Calculated properties

Calculations on ClF4P (P4/nmm, No. 129) with HSE06@PBE yield a theoretical energy band gap of 4.29 eV.
With RPBE, we obtain for Ge4Mn3Mo (R3, No. 146) a theoretical energy band gap of 0.00 eV.
Calculations on ZrO2 (P42/nmc) (+2.4% uniaxial strain along [110]) with HSE06 yield a theoretical energy band gap of 5.49 eV. Experiment gives unstrained ZrO2 (tetragonal, P42/nmc) a band gap of 5.8 eV.
Calculations on GePbSi14 (P-42m, No. 111) ([001] axis strained uniaxially by -0.8%) with PBE (remark: doubtful: the gap is so narrow that the bands may be crossed or inverted) yield a theoretical energy band gap of 0.09 eV.
With B3LYP, we obtain for CaMg2Bi2 (P-3m1) a theoretical energy band gap of 1.72 eV.
Calculations on a sheet of BiSbTe3 with revPBE yield a theoretical energy band gap of 0.87 eV.
Calculations on Ge2Pt (Pnnm, No. 58) (+1.5% shear, axes [010] and [100]) with LAK yield a theoretical energy band gap of 0.00 eV. In experiments on unstrained Ge2Pt (Pnnm), the band gap is 0 eV (metallic, no gap).
Calculations on HfO6Sr2Zr (Fm-3m, No. 225) with GW (G0W0@PBE) yield a theoretical energy band gap of 5.10 eV.
Calculations on O4SiZr (P-6m2, No. 187) with WC yield a theoretical energy band gap of 5.10 eV. Experimentally, O4SiZr (phase not stated) has a band gap of 6.5 eV.
With HSE06, we obtain for zircon-type LuO4P a theoretical energy band gap of 7.99 eV. In experiments on it, the optical gap is 8.6 eV (host exciton creation energy).
Calculations on In3YAl2N6 (Cm) with HSE06@PBE yield a theoretical energy band gap of 1.81 eV.
Calculations on ordered Hf0.5Zr0.5O2 (P-4m2, No. 115) (ε_biax = +1.5% in the (001) plane) with PBEsol yield a theoretical energy band gap of 3.91 eV.
With AM05, we obtain for ordered Cd0.375Zn0.625 (Pmm2, No. 25) (under 3 GPa pressure) a theoretical energy band gap of 0.00 eV.
Calculations on a sheet of TaNbO2Se2 with r2SCAN yield a theoretical energy band gap of 0.16 eV.
Calculations on AlAs2In2Sb (Imm2, No. 44) with PBEsol0 yield a theoretical energy band gap of 1.10 eV.
With LDA, we obtain for KNa2S3 (Amm2, No. 38) a theoretical energy band gap of 0.90 eV.
Calculations on AlIn3SbAs3 (R3m) with HSE06 yield a theoretical energy band gap of 0.58 eV.
With PBE, we obtain for Mo3InTe3 (P63/m) (-1% uniaxial strain along [11-20]) a theoretical energy band gap of 0.00 eV. Experiment gives unstrained Mo3InTe3 (P63/m) a band gap of 0 eV (a metal, no gap).
With GW (G0W0@PBE), we obtain for ordered Hf0.5Ti0.5O2 (I-4m2, No. 119) (under biaxial strain of +2% in the (001) plane, other dimensions fixed) a theoretical energy band gap of 3.80 eV. Measurements on Hf0.5Ti0.5O2 (orthorhombic, Pbcn) find an optical gap of 3.42 eV (film, as deposited, indirect allowed transition, XPS Hf:Ti 0.48:0.52, optical absorption).
With rSCAN, we obtain for InAlO3 (P63/mmc) (at 3 GPa) a theoretical energy band gap of 3.11 eV.
Calculations on alpha-cristobalite O2Si (P4_12_12, No. 92) (ε_biax = -1.2% in the (001) plane) with r2SCAN yield a theoretical energy band gap of 6.19 eV. Experimentally, unstrained O2Si (hexagonal, P3121) has a band gap of 8.9 eV (direct).
With r2SCANh, we obtain for alpha-GaPO4 (P3121) (+3% shear strain between [1-100] and [0001]) (remark: doubtful: the step to a band edge, which was taken from another method's bands, may not hold here) a theoretical energy band gap of 6.02 eV. Measurements on unstrained GaPO4 (P3121) find a band gap of 7.1 eV.
Calculations on HfN8Si5 (R-3m, No. 166) with HSE06@PBE yield a theoretical energy band gap of 3.27 eV.
With PBE, we obtain for ordered Ga0.5Al0.5N (P3m1, No. 156) a theoretical energy band gap of 2.70 eV.